Calculations on pyrite-type SiN2 with DFT-r2SCAN yield a formation energy of -0.63 eV atom⁻¹. With r2SCAN+rVV10, we obtain for LaSbTe (space group Pnma) a formation energy of -1.47 eV atom⁻¹. With r2SCAN+rVV10, we obtain for cesium hexachlororhenate (space group Fm-3m) a formation energy of -1.72 eV atom⁻¹. Calculations on CoNi4H (space group P2/m) with DFT-r2SCAN yield a formation energy of 0.03 eV atom⁻¹. Calculations on Ruddlesden-Popper Ca3Ti2O7 with HSE06+D3 yield a formation energy of -3.33 eV atom⁻¹. When it is measured, the formation enthalpy is -3950.5 kJ/mol (298 K). With rev-vdW-DF2, we obtain for InGeTe3 (space group R-3) a formation energy of -0.16 eV atom⁻¹. With DFT-r2SCAN, we obtain for TiTa5C4 (space group C2/m) a formation energy of -0.70 eV atom⁻¹. With DFT-r2SCAN, we obtain for ScPdZn (space group Pnma) a formation energy of -0.72 eV atom⁻¹. With r2SCAN+rVV10, we obtain for CaY3 (space group P-6m2) a formation energy of 0.04 eV atom⁻¹. With DFT-r2SCAN, we obtain for CuInGeS4 (space group I-4) a formation energy of -0.55 eV atom⁻¹. With DFT-r2SCAN, we obtain for Ba2Ta2O7 (space group Cmcm) a formation energy of -3.29 eV atom⁻¹. Calculations on HfSiO4 (space group I41/amd) with DFT-PBEsol yield a formation energy of -3.25 eV atom⁻¹. Experimentally, it has a formation enthalpy of -2050 kJ/mol (powder, 298 K, drop solution calorimetry). Calculations on Rb2RuO4 (space group Pnma) with DFT-r2SCAN yield a formation energy of -1.48 eV atom⁻¹. With rev-vdW-DF2, we obtain for NbMoSe4 (space group P-6m2) a formation energy of -0.76 eV atom⁻¹. Calculations on rock-salt tin antimonide (space group Fm-3m) with r2SCAN+rVV10 yield a formation energy of -0.01 eV atom⁻¹. Calculations on Li3Sc2 (space group I4/mmm) with DFT-r2SCAN yield a formation energy of 0.21 eV atom⁻¹.